r2SCAN predicts that a phosphorus dopant on an oxygen site (P$_\text{O}$) (site 2 of 4) in mullite-type Bi$_{2}$Al$_{4}$O$_{9}$ (1-in-18 replacement) has a lattice constant a of 7.652 Å, a lattice constant b of 8.511 Å, a lattice constant c of 5.745 Å, a mean distance from the doped site to its 2 nearest neighbours of 2.433 Å and a change in volume per atom of 4.449 %.

PBEsol predicts that a (100) film of Sc$_{2}$Se (~7 Å thick) has a lattice constant a of 3.520 Å, a lattice constant b of 9.354 Å, a mean distance to the nearest neighbour of 2.684 Å and a height between the outermost atoms of 6.165 Å.

r2SCAN predicts that Ir$_{3}$PtGe$_{4}$ (Pm, No. 6) has a lattice constant a of 5.574 Å, a lattice constant b of 3.594 Å and a lattice constant c of 6.296 Å.

r2SCAN gives a gallium dopant on a zinc site (Ga$_\text{Zn}$) (site 2 of 2) in CdZn$_{2}$Te$_{3}$ (C222$_{1}$, No. 20) (1-in-8 replacement) a lattice constant a of 6.327 Å, a lattice constant b of 18.72 Å, a lattice constant c of 6.312 Å, a mean distance from the doped site to its 4 nearest neighbours of 2.786 Å and a change in volume per atom of 1.612 %.

r2SCAN+D3(BJ) gives As substituting for Se in Ge2S3Se (Cm) (1 in 6) a lattice constant a of 10.70 Å, a lattice constant b of 5.927 Å, a lattice constant c of 6.012 Å, a mean distance from the doped site to its 2 nearest neighbours of 2.423 Å and a change in volume per atom of -0.288 %.

PBEsol predicts that a rhenium dopant on a nickel site (Re$_\text{Ni}$) in barium nickelate (P6$_{3}$mc, No. 186) (1-in-6 replacement) has a lattice constant a of 5.625 Å, a lattice constant c of 4.834 Å, a mean distance from the doped site to its 6 nearest neighbours of 1.906 Å and a change in volume per atom of 2.266 %.

r2SCAN predicts that a tin dopant on an antimony site (Sn$_\text{Sb}$) in In$_{4}$N$_{2}$PSb (Amm2, No. 38) (1-in-4 replacement) has a lattice constant a of 3.785 Å, a lattice constant b of 7.947 Å, a lattice constant c of 11.64 Å, a mean distance from the doped site to its 4 nearest neighbours of 2.819 Å and a change in volume per atom of -0.910 %.

r2SCAN predicts that Zr substituting for Ta in Ta3W5 (Im-3m) (1 in 12) has a lattice constant a of 6.432 Å, a mean distance from the doped site to its 8 nearest neighbours of 2.813 Å and a change in volume per atom of 0.593 %.

r2SCAN predicts that epsilon-indium sulfide has a lattice constant a of 6.600 Å and a lattice constant c of 17.74 Å. Experiment gives it a = 6.561, c = 17.57 Å (diffraction).

r2SCAN predicts that a phosphorus dopant on a carbon site (P$_\text{C}$) (site 4 of 4) in GeSi$_{3}$C$_{3}$Sn (C2, No. 5) (1-in-12 replacement) has a lattice constant a of 10.75 Å, a lattice constant b of 4.880 Å, a lattice constant c of 9.676 Å, a mean distance from the doped site to its 4 nearest neighbours of 2.320 Å and a change in volume per atom of 3.347 %.

r2SCAN gives Tl$_{2}$HgSiSe$_{4}$ (I-42m, No. 121) a lattice constant a of 8.081 Å and a lattice constant c of 6.791 Å. In the lab, it shows a = 8.003, c = 6.688 Å (tetragonal).

rVV10 predicts that Sb$_{4}$SeTe$_{5}$ (Cm, No. 8) has a lattice constant a of 7.547 Å, a lattice constant b of 4.355 Å and a lattice constant c of 20.30 Å.

r2SCAN gives NbRuPt$_{2}$ (P4/mmm, No. 123) a lattice constant a of 3.863 Å and a lattice constant c of 4.058 Å.

HSE06 gives HfVO$_{4}$ (P2/c, No. 13) a lattice constant a of 4.837 Å, a lattice constant b of 5.110 Å, a lattice constant c of 4.993 Å, a density of 7.952 g/cm³, a mean distance to the nearest neighbour of 1.884 Å and a β of the conventional cell of 96.88 °.

r2SCAN gives a germanium dopant on an arsenic site (Ge$_\text{As}$) (next to 2 Al and 2 B) in Al$_{3}$B$_{2}$As$_{5}$ (Cm, No. 8) (1-in-25 replacement) a lattice constant a of 6.596 Å, a lattice constant b of 18.75 Å, a lattice constant c of 3.709 Å, a mean distance from the doped site to its 4 nearest neighbours of 2.301 Å and a change in volume per atom of -0.030 %.

r2SCAN predicts that AgHg$_{2}$InSe$_{4}$ (Ama2, No. 40) has a lattice constant a of 8.644 Å, a lattice constant b of 8.668 Å, a lattice constant c of 12.33 Å, a density of 6.758 g/cm³, a mean distance to the nearest neighbour of 2.618 Å and a mean distance from In to its 4 nearest neighbours of 2.618 Å.

r2SCAN predicts that Ca2Ni6GeC (R-3m) has a lattice constant a of 5.290 Å and a lattice constant c of 17.20 Å.

HSE06 predicts that an indium dopant on a bismuth site (In$_\text{Bi}$) in Bi$_{2}$Se$_{3}$O$_{10}$ (C2/c, No. 15) (1-in-4 replacement) has a lattice constant a of 15.35 Å, a lattice constant b of 8.081 Å, a lattice constant c of 8.014 Å, a mean distance from the doped site to its 7 nearest neighbours of 2.358 Å and a change in volume per atom of -0.631 %.

r2SCAN gives InAl$_{6}$P$_{7}$ (I-4m2, No. 119) a lattice constant a of 3.914 Å and a lattice constant c of 38.80 Å.

r2SCAN gives a carbon dopant on an oxygen site (C$_\text{O}$) (next to 2 Ta) in Sr$_{2}$TaNb$_{4}$O$_{9}$ (P4/mmm, No. 123) (1-in-18 replacement) a lattice constant a of 4.158 Å, a lattice constant c of 12.07 Å, a mean distance from the doped site to its 2 nearest neighbours of 1.989 Å and a change in volume per atom of 0.709 %.

HSE06+D3 gives SiSbSe$_{3}$ (R-3, No. 148) a lattice constant a of 6.678 Å, a lattice constant c of 20.77 Å, a density of 4.805 g/cm³, a mean distance to the nearest neighbour of 2.402 Å and a mean spacing of the layers of 6.922 Å.

r2SCAN gives Mg$_{5}$Au$_{3}$ (I4/mcm, No. 140) a lattice constant a of 10.60 Å and a lattice constant c of 5.338 Å.

PBEsol predicts that a (001) film of TaMo (about 11 Å thick ({110} on the underlying cubic axes)) has a lattice constant a of 3.192 Å, a lattice constant b of 4.481 Å, a mean distance to the nearest neighbour of 2.706 Å and a height between the outermost atoms of 9.126 Å.

r2SCAN predicts that a vanadium dopant on a platinum site in Ti$_{3}$Pt (Pm-3n, No. 223) (1-in-8 replacement) has a lattice constant a of 5.026 Å, a mean distance from the doped site to its 12 nearest neighbours of 2.813 Å and a change in volume per atom of 0.227 %.